| Compound | Symmetry | Method | Result | expt. |
|---|---|---|---|---|
| fcc nickel | - | r2SCAN | second-order elastic constant C$_{44}$ 147.0 GPa; max. atomic spin moment m$_s$ 0.816 Bohr magnetons; isotropic Poisson ratio (VRH) 0.285; speed of sound (longitudinal, polycrystalline) 6.283 km/s; shear sound speed (polycrystalline) 3.443 km/s; θ$_D$ from elastic constants 521.5 K | C44 = 122 GPa (fcc, single crystal), ordered moment = 0.62 μB (for Ni, neutron scattering), Poisson's ratio = 0.31 (fcc, 298 K), longitudinal speed of sound = 6.04 km/s (polycrystal, 295 K), transverse speed of sound = 2.98 km/s (polycrystal, ultrasonic), Debye temperature = 450 K (face-centered cubic, calorimetric, low-temperature specific heat) |
| GaInSb$_2$ | P3m1 | PET-OMAD-S (machine-learned potential) | second-order elastic constant C$_{44}$ 18.67 GPa; isotropic Poisson ratio (VRH) 0.292; Vickers hardness predicted by an empirical model 3.202 GPa; speed of sound (longitudinal, polycrystalline) 3.577 km/s; shear sound speed (polycrystalline) 1.940 km/s; θ$_D$ from elastic constants 204.0 K | - |
| WSi$_3$C$_4$ | P3m1 | PET-MAD-S 1.6 (machine-learned potential) | second-order elastic constant C$_{44}$ 103.1 GPa; isotropic Poisson ratio (VRH) 0.249; speed of sound (longitudinal, polycrystalline) 8.175 km/s; shear sound speed (polycrystalline) 4.728 km/s; θ$_D$ from elastic constants 705.1 K | - |
| TaAs (tantalum arsenide) | I4$_1$md | PBE | second-order elastic constant C$_{44}$ 91.46 GPa; isotropic Poisson ratio (VRH) 0.262; speed of sound (longitudinal, polycrystalline) 5.056 km/s; shear sound speed (polycrystalline) 2.871 km/s; θ$_D$ from elastic constants 365.5 K | - |
| Cd$_8$Te$_3$SSe$_4$ | R3m | Stillinger-Weber (force field) | second-order elastic constant C$_{44}$ 24.68 GPa; highest Γ-point phonon frequency of the simulation cell 333.7 cm-1; enthalpy of mixing ΔH$_{mix}$ from the R3m end members Cd$_2$SSe and Cd$_2$TeSe 7.207 meV atom⁻¹; isotropic Poisson ratio (VRH) 0.273; speed of sound (longitudinal, polycrystalline) 3.835 km/s; shear sound speed (polycrystalline) 2.142 km/s | - |
| InTiZrC | P-6m2 | PET-OMat-S (machine-learned potential) | second-order elastic constant C$_{44}$ 65.19 GPa | - |
| LaPd3Pt2 | P6/mmm | PET-OMat-S (machine-learned potential) | second-order elastic constant C$_{44}$ 53.81 GPa; highest Γ-point phonon frequency of the simulation cell 250.7 cm-1; enthalpy of mixing ΔH$_{mix}$ from the P6/mmm end members LaPd$_5$ and LaPt$_5$ 26.52 meV atom⁻¹; isotropic Poisson ratio (VRH) 0.344; speed of sound (longitudinal, polycrystalline) 4.053 km/s; shear sound speed (polycrystalline) 1.976 km/s | - |
| Cs$_2$FI | P4/mbm | PET-MAD-S 1.6 (machine-learned potential) | second-order elastic constant C$_{44}$ 6.46 GPa; isotropic Poisson ratio (VRH) 0.278; speed of sound (longitudinal, polycrystalline) 2.223 km/s; shear sound speed (polycrystalline) 1.232 km/s; θ$_D$ from elastic constants 118.6 K | - |
| Bi$_2$Te$_3$ (bismuth(III) telluride) | R-3m | LDA | second-order elastic constant C$_{44}$ 39.47 GPa; isotropic Poisson ratio (VRH) 0.256 | C44 = 27.38 GPa (single crystal, 300 K, sound velocity) |
| InAl$_3$N$_2$P$_2$ | R3m | SevenNet-l3i5 (machine-learned potential) | second-order elastic constant C$_{44}$ 27.54 GPa; highest Γ-point phonon frequency of the simulation cell 620.7 cm-1; enthalpy of mixing ΔH$_{mix}$ from the R3m end members Al$_2$NP and In$_2$NP 24.69 meV atom⁻¹ | - |
| BaPd2PAs | P4/mmm | PET-OMAD-S (machine-learned potential) | second-order elastic constant C$_{44}$ 26.30 GPa | - |
| Al$_5$P$_2$As$_3$ | I-4m2 | PET-MAD-S 1.6+D3(BJ) (machine-learned potential) | second-order elastic constant C$_{44}$ 56.65 GPa; isotropic Poisson ratio (VRH) 0.257; Vickers hardness predicted by an empirical model 6.504 GPa; speed of sound (longitudinal, polycrystalline) 6.379 km/s; shear sound speed (polycrystalline) 3.647 km/s; θ$_D$ from elastic constants 433.1 K | - |
| ScAlO$_3$ (scandium aluminate) | R3c | SevenNet-0 (machine-learned potential) | second-order elastic constant C$_{44}$ 95.66 GPa; isotropic Poisson ratio (VRH) 0.281; speed of sound (longitudinal, polycrystalline) 8.850 km/s; shear sound speed (polycrystalline) 4.886 km/s; θ$_D$ from elastic constants 750.8 K | ScAlO3 (perovskite, Pnma): longitudinal speed of sound = 10.08 km/s (isotropic aggregate value), transverse speed of sound = 5.72 km/s (isotropic aggregate) |
| AlAuLi$_2$As$_2$ | R3m | MACE-MPA-0 (machine-learned potential) | second-order elastic constant C$_{44}$ 18.75 GPa | - |
| Ti$_5$CN$_4$ | I4/m | MACE-MPA-0 (machine-learned potential) | second-order elastic constant C$_{44}$ 179.3 GPa | - |
| SnZr$_2$GeO$_8$ | I-42m | MACE-MPA-0+D3(BJ) (machine-learned potential) | second-order elastic constant C$_{44}$ 47.59 GPa; highest Γ-point phonon frequency of the simulation cell 712.9 cm-1; isotropic Poisson ratio (VRH) 0.347; speed of sound (longitudinal, polycrystalline) 7.083 km/s; shear sound speed (polycrystalline) 3.426 km/s; θ$_D$ from elastic constants 514.1 K | - |